First-principles data

Crystal, Symmetry, System, Theory, Remark, Result, experiment
titanium orthosilicate, F-43m, -, rigid-ion Morse (force field), -, vL (polycrystal) 8.934 km s⁻¹; polycrystalline shear wave velocity 4.216 km s⁻¹; Debye temperature ΘD from the average sound velocity 520.2 K, -
LaCu2BiO2Te2, Cm, -, SevenNet-0 (machine-learned potential), -, mean atomic volume 20.5 Å³/atom, -
sulfurous anhydride, Aea2, -, HSE12s, -, average electron effective mass 2.68 m_0, -
Ba4Bi2S, I4/mmm, -, mBEEF, -, mean atomic volume 45.2 Å³/atom, -
C12H12Cl4CuN2, P-1, -, HSE06+D3(BJ), -, enthalpy of formation -0.21 eV atom⁻¹, -
SrBiCuS2Se, Cmcm, -, WC, doubtful, hole conductivity effective mass (directional harmonic mean) 2.229 m_0, -
SrCaCo4O4, I422, -, r2SCAN+rVV10, -, mean atomic volume 15.2 Å³/atom, -
wurtzite manganous sulfide, -, under an applied pressure of 1.5 GPa, r2SCAN meta-GGA, not the ground state, mean atomic volume 22.1 Å³/atom, MnS (F-43m) at ambient pressure: volume 21.95 Å³/atom (diffraction)